Calculated properties

1. MnCuCo4Sn2 in P4/mmm, No. 123: PET-OMat-S (machine-learned potential) volume 13 Å³ per atom
2. beta-cristobalite SiO2 in I-42d, No. 122: DFT-LDA volume 13 Å³ per atom; vs observed: SiO2 (P3121): volume = 12.62 Å³/atom (diffraction)